When Gd2Fe14Al3 (space group R-3m) is calculated with PBE+U, the formation energy from the elements is -0.10 eV/atom.
We ran DFT (PBE) on triclinic ordered Hf0.25Zr0.75S2 (space group P1) (uniaxial strain ε = -2.4% along [100]) and found that its unit-cell parameter a is 6.025 angstrom, its unit-cell parameter b is 6.436 angstrom, its c-axis lattice parameter is 6.411 angstrom, its ρ is 4.790 g/cc, its mean NN distance is 2.546 angstrom and its shortest Zr nearest-neighbour distance is 2.500 angstrom.
We ran r2SCAN meta-GGA on orthorhombic Ca3SiO (space group Imma) and found that its volume is 20.7 Å3/atom. Experimentally, Ca3SiO (Pnma) has a volume of 20.98 Å³/atom (diffraction).
We ran WC on monoclinic ordered Ga0.125Al0.875As (space group C2/m) (uniaxial strain ε = -0.75% along [100]) and found that its computed energy gap is 0.00 eV.
When monoclinic Hf2Zr2AuCu (space group C2/m) (ε_biax = -3% in the (010) plane) is calculated with PET-OMat-S (machine-learned potential), the volume is 19.5 Å3/atom.
When tetragonal NaMgBi (space group P4/nmm) is calculated with r2SCAN meta-GGA, the elastic stiffness c33 is 48.27 GPa, the elastic stiffness c44 is 12.52 GPa, the Poisson's ratio (Voigt–Reuss–Hill average) is 0.253, the aggregate compressional wave velocity V_P is 3.101 km/s, the v_t (polycrystal) is 1.784 km/s and the Debye temperature from elastic wave velocities is 192.3 K.
We ran DFT (PBE) on cubic perovskite SrTiO3 and found that its average electron effective mass is 0.58 m0. In the lab, it shows an electron mass of 1.5 mₑ (a cyclotron mass, at a low temperature, by quantum oscillations, on electron-doped single crystals).
When trigonal VGe2Sb (space group P3m1) is calculated with r2SCAN+D3(BJ), the volume is 22.5 Å3/atom.